formula, symmetry, functional, remark, result, observed
XeIBr, P2_1/c, r2SCAN, -, average volume per atom 52.3 A^3/atom, -
KZn2ScTe4, P-3m1, r2SCAN, -, static dielectric constant κ 12.4, -
rubidium hexatitanate, C2/m, HSE06, without LO-TO splitting, highest optical phonon frequency at Γ 975 cm^-1, -
Hg5Cl4, C2/m, the Bethe-Salpeter equation (on r2SCAN's bands), -, BSE binding energy of the lowest singlet exciton 0.374 eV; energy separation from S1 to the first bright excitonic state 0.000 meV; offset above S1 of the lowest singlet exciton that is not optically dark 0.000 meV; total oscillator strength density of the lowest-lying bright exciton 4.83 per nm³; polarization-maximized oscillator strength of the lowest bright excitonic transition 14.5 per nm³, -
SiB3N3H4, Pmn21, r2SCAN+rVV10, -, magnetization M 0.00 μ_B/atom, -
Li4Au2InGe, P-4m2, r2SCAN, -, magnetization M 0.00 μ_B/atom, -
Cd4AsSe2Cl, Pm, HSE06, -, calculated minimum direct band gap 0.69 eV, -
orthorhombic samarium chromite, -, r2SCAN, 4f moments left out, maximum local magnetic moment 2.34 μB; magnetization 0.00 T; magnetic energy difference ΔE = E_other − EFM (lowest-energy other order) -48 meV per magnetic atom, -
Hf2Ni, I4/mcm, r2SCAN, -, crystal density 12.98 g/cm³; decomposition energy (negative if stable) 13 meV/atom; cohesive energy Ec 6.11 eV per atom; N(EF) 0.65 per eV per atom, -
B2 SmTl, -, "PBEsol, Reuss's bound at 300 K", -, Reuss-averaged bulk modulus at 300 K (PBEsol) 58 GPa, -
Ca2AuSiI, R3m, r2SCAN, -, crystal density 5.26 g/cm³; decomposition energy (negative if stable) -28 meV/atom; cohesive energy Ec 3.81 eV per atom; N(EF) 0.25 per eV per atom, -
Na2CuP, Cmcm, optB86b-vdW, -, average volume per atom 19.4 A^3/atom, volume 20.05 Å³/atom (diffraction)